Computed values

W2CrSe4Te2 [No. 156]
functional: rev-vdW-DF2
volume per atom: 22.3 Å^3/atom

WMn2Ge [No. 123]
functional: PBEsol
calculated Eg: 0.00 eV

Pt2Mo-type VNi2, +3.6% isotropic strain within the (001) plane
functional: HISS
density of electronic states g(E) within roughly 0.2 eV on either side of the Fermi level: 0.578 states/eV per atom
average electron speed at the Fermi level: 5.230 10⁵ m/s
elastic strain energy: 35.90 meV/atom
average in-plane normal stress (+ tensile, − compressive): 14.01 GPa

Sr3C [No. 67]
functional: HSE06
density of electronic states g(E) within roughly 0.2 eV on either side of the Fermi level: 0.721 states/eV per atom

Hf3Zr3FeSb2 [No. 189]
functional: PET-OMat-S (machine-learned potential)
remark: without LO-TO splitting
highest optical phonon frequency at Γ: 198 1/cm

BaZrS4 [C2/c], on the lattice of BaTiS4
functional: HSE06
remark: doubtful
hole conductivity effective mass (directional harmonic mean): 1.212 m_0

Cu2Ni3Sn2 [No. 12]
functional: vdW-DF2
volume per atom: 18.1 Å^3/atom

Pb2ZrSnO6 [No. 25]
functional: GW (G0W0@PBEsol)
calculated Eg: 3.57 eV

AmBr2 [No. 14]
functional: r2SCAN
formation energy per atom: -2.22 eV/atom

Ta5W4Ni [P4/mmm]
functional: HSE06
calculated Eg: 0.00 eV

MnRh4CuGa2 [No. 123]
functional: PET-OMat-S (machine-learned potential)
G_VRH: 75.75 GPa
isotropic Young's modulus in the Voigt–Reuss–Hill (VRH) scheme: 200.3 GPa
stiffness matrix element C11: 312.3 GPa
stiffness matrix element C12: 92.93 GPa
stiffness matrix element C13: 157.8 GPa
stiffness matrix element C33: 247.7 GPa

FeCo2PtN [No. 123], -2% isotropic strain within the (001) plane
functional: SevenNet-0 (machine-learned potential)
volume per atom: 10.5 Å^3/atom

In3BP4 [Amm2]
functional: LAK
remark: doubtful: it includes the strain energy of another functional's geometry
formation energy per atom: -0.14 eV/atom

CaOsF6 [No. 166]
functional: r2SCAN
largest atomic spin magnetic moment: 1.194 μB

Hg3Mn4S3Te4 [No. 160], lattice parameters set to Hg3Zn4S3Te4 values
functional: PBEsol+DMFT
maximum long-time d-shell magnetic moment in the paramagnetic phase: 4.503 μB
max. d-shell μ_inst: 4.547 μB

GdOH [No. 166]
functional: r2SCAN
average electron effective mass: 0.71 m_0

Pb6Mg4Se4TeS5 [No. 6]
functional: PET-MAD-S 1.6 (machine-learned potential)
volume per atom: 25.2 Å^3/atom

Hf3BN2 [No. 71]
functional: PBEsol
Debye temperature ΘD from the average sound velocity: 529.2 K

GdF3 [No. 194]
functional: PBEsol+U+SOC
magnetic moment: 1.74 μB per atom
observed: GdF3 (Pnma): saturation moment per atom = 1.75 μB (powder, 2 K, VSM magnetometry)

CdCu2I4 [I-42m]
functional: GFN1-xTB (tight binding)
hole conductivity effective mass (directional harmonic mean): 0.853 m_0
G_VRH: 10.93 GPa
isotropic Young's modulus in the Voigt–Reuss–Hill (VRH) scheme: 27.65 GPa
stiffness matrix element C11: 29.13 GPa
stiffness matrix element C12: 16.78 GPa

FeMn [No. 221]
functional: LDA (VWN)
remark: doubtful: the result may owe much to the strain of another method's geometry
largest atomic spin magnetic moment: 1.815 μB

Fe3Ir [P63/mmc], +3% biaxial strain in the (0001) plane, other dimensions held
functional: MACE-MPA-0 (machine-learned potential)
elastic strain energy: 12.94 meV/atom
average in-plane normal stress (+ tensile, − compressive): 5.698 GPa

Li3MoO3F3 [No. 146]
functional: TM
calculated smallest direct gap: 4.418 eV

RbLiSe [No. 129], under uniaxial strain of +1.2% in the [100] direction
functional: PBEsol
volume per atom: 25.9 Å^3/atom

YRhH6 [R-3m], -2% uniaxial strain along [0001]
functional: HSE06
mean ε_trans: 0.418 %

AgAl2S4 [No. 111], +1.5% isotropic strain within the (001) plane
functional: r2SCAN+D3(BJ)-ATM
volume per atom: 22.0 Å^3/atom

Ir3Co4 [No. 71]
functional: PBEsol+DMFT
calculated Eg: 0.00 eV

FeCu2Au [No. 166]
functional: LDA
magnetic moment: 0.65 μB per atom

La2Si2O7 [No. 12]
functional: HSE12
volume per atom: 14.6 Å^3/atom
observed: La2Si2O7 (P-1): volume = 13.17 Å³/atom (diffraction)

wurtz-stannite AgCd2GaS4
functional: PBEsol+D3(BJ)
average electron effective mass: 0.13 m_0

SnB2VO6 [R-3]
functional: HSE06
calculated Eg: 1.82 eV

NiGaSi2O6 [No. 146]
functional: r2SCAN
volume per atom: 8.6 Å^3/atom